First-principles data

InGa2P3 [P3m1], at 1.5 GPa by GGA-PBEsol => calculated energy band gap 1.04 eV
Pb2Ti2P3Cl3 [P-6m2], at 1.5 GPa by GGA-PBE => volume change -3.147 %
Li2TaNbO6 [R-3] by GGA-PBEsol => reciprocal of the direction-averaged inverse hole effective mass 1.802 m_0
Cd4SSeTe2 [Pm] by GGA-PBEsol => E_f -0.45 eV per atom
greenockite (cadmium sulfide) by AM05 => atomic volume 25.1 A^3/atom [lab value: volume 25.12 Å³/atom (diffraction)]
MgCdSn2O6 [R3] by SevenNet-l3i5 (machine-learned potential) => min. optical phonon freq. at Γ (imag. as negative) 110.0 1/cm
K2CuClBr2 [P3m1] by GGA-PBE => electron band mass 0.38 m_0
hcp Ni [P63/mmc] by EAM (force field) (remark: without LO-TO splitting) => highest-frequency Γ mode without LO–TO splitting 309 1/cm
rutile tin dioxide, at 8 GPa by rigid-ion Morse (force field) => atomic volume 11.6 A^3/atom [lab value: SnO2 (P42/mnm) at ambient pressure: volume 11.91 Å³/atom (diffraction)]
RuIr5 [C2/m] by optB88-vdW => calculated energy band gap 0.00 eV
Zr3Se2S4 [P-1], +0.5% biaxial strain in the (001) plane by PBE+D3(BJ) => reciprocal of the direction-averaged inverse hole effective mass 0.516 m_0, E_strained − E_unstrained 0.360 meV/atom, mean in-plane stress (negative in compression) 0.732 GPa
Sc2Ti2O7 [C2/m], +0.75% uniaxial strain along [100] by MACE-MPA-0 (machine-learned potential) => atomic volume 13.5 A^3/atom
InBN2 [P-4m2] by PET-OMAD-S (machine-learned potential) (remark: without LO-TO splitting) => highest-frequency Γ mode without LO–TO splitting 890 1/cm
AuCuSn2 [P-3m1] by LAK => electronic density of states near the Fermi level (within about 0.2 eV) 0.290 states/eV per atom, average band velocity magnitude at EF 12.15 10⁵ m/s
NaBiPI [R3m], fixed AgBiPI cell by DFT-LDA (remark: without LO-TO splitting) => highest-frequency Γ mode without LO–TO splitting 279 1/cm
lead selenide, two-dimensional crystal by HSE06@PBE => ionization energy 4.81 eV